Compound, Space group, Case, Functional, Remark, Result, measured
Ga₄InAs₅, "Imm2, #44", "(001) biaxial strain, ε = +2%", GFN1-xTB (tight binding), -, "E_strain 4.600 meV/atom; average in-plane normal stress (+ tensile, − compressive) 1.490 GPa", -
MoNbCN, "Pmn2₁, #31", -, DFT (PBE), -, calculated VBM–CBM gap 0.0 eV, -
Pb₂BaSb₂, "Cmc2₁, #36", -, DFT (PBEsol), -, formation energy -0.4 eV/atom, -
Mo₄S₃Se₅, "P3m1, #156", "(0001) biaxial strain, ε = +1.6%", MACE-MPA-0+D3(BJ) (machine-learned potential), -, "E_strain 7.662 meV/atom; average in-plane normal stress (+ tensile, − compressive) 3.802 GPa", -
PdNiGe2, Pmc21, -, DFT (PBEsol), -, longest Ge bond length in the first coordination shell 2.870 angstrom, -
AlYO₃, "R3̄c, #167", +1.5% uniaxial strain parallel to [0001], DFT (PBE), -, calculated minimum direct band gap 5.222 eV, -
rock-salt BaTe, -, +1.2% uniaxial strain parallel to [001], hybrid DFT (HSE06), -, calculated VBM–CBM gap 2.0 eV, -
Al₂Fe₆C, "P4/mmm, #123", -, DFT (r2SCAN), -, net magnetization 1.3 μB/atom, -
Cd₂C, "Fm3̄m, #225", -, LDA+SOC, -, calculated VBM–CBM gap 0.0 eV, -
alpha-Si₃N₄, "P31c, #159", -, PET-MAD-S 1.6+D3(BJ) (machine-learned potential), -, average volume per atom 10 Å^3/atom, volume 10.49 Å³/atom (diffraction)
Pb₄SnGe₅, "I4̄m2, #119", -, SCAN, -, formation energy 0.2 eV/atom, -
LiInS2, Pna21, -, PBE+D3(BJ), -, average volume per atom 22 Å^3/atom, volume 22.43 Å³/atom (diffraction)
Ge₅Si₃, "P3m1, #156", pressurized to 2 GPa, DFT (PBE), -, lattice parameter along the a axis 3.950 angstrom; cell parameter along the c axis 12.97 angstrom; density 4.237 g/cm3; mean NN distance 2.412 angstrom; shortest Ge–neighbor distance in the first coordination shell 2.398 angstrom; longest Ge bond length in the first coordination shell 2.469 angstrom, -
CrW₂O₉, "Cmmm, #65", using the W₂MoO₉ cell parameters, DFT (PBE), doubtful, D(E) averaged from about 0.4 eV below to about 0.4 eV above E_F 0.279 states/eV per atom, -
TiWSSe₃, "P3m1, #156", -, DFT (r2SCAN), -, D(E) averaged from about 0.2 eV below to about 0.2 eV above E_F 0.327 states/eV per atom, -
NbTaLi₂S₆, "R3, #146", -, DFT (PBE), -, density 4.092 g/cm3; mean NN distance 2.371 angstrom; lattice parameter along the a axis 6.314 angstrom; cell parameter along the c axis 16.93 angstrom; average nearest-neighbor distance at the 4-coordinate S site 2.532 angstrom, -
AlFe₂B₂ MAB phase, -, -, DFT (PBE), -, lattice parameter along the a axis 2.918 angstrom; unit cell dimension b 11.04 angstrom; cell parameter along the c axis 2.867 angstrom; density 5.764 g/cm3; mean NN distance 2.015 angstrom, "a = 2.926, b = 11.025, c = 2.871 Å (orthorhombic AlFe2B2 type, 300 K, X-ray powder diffraction, on the paper's own axes)"
In₅PAs₄, "I4̄, #82", -1% uniaxial strain parallel to [100], PBE+D3(BJ), -, E_strain 0.423 meV/atom; σ_uniaxial (tensile > 0) -0.494 GPa, -
Pd₂SiGe, "P2₁, #4", -, DFT (PBEsol), doubtful: it relaxed to a cell whose proportions differ from the given one's by over 8%, average volume per atom 15 Å^3/atom, -
ZrTiS4, P-3m1, +1% biaxial strain in the (0001) plane, PBE+D3(BJ), without LO-TO splitting, ω_max(Γ) 360 1/cm, -
alpha-LiFeO2-type InLiO₂, -, +1% uniaxial strain parallel to [001], HSE06@PBE, -, calculated minimum direct band gap 4.033 eV, -
Cd3SSeTe, P3m1, -1.5% biaxial strain in the (0001) plane, DFT-LDA, -, average volume per atom 27 Å^3/atom, -
GeSi₂N₄, "Pm, #6", "+2.4% biaxial strain parallel to (001), zero out-of-plane strain", DFT (PBEsol), -, calculated VBM–CBM gap 3.1 eV, -
Ga₂NP, "P3m1, #156", -, MACE-MPA-0 (machine-learned potential), -, average volume per atom 16 Å^3/atom, -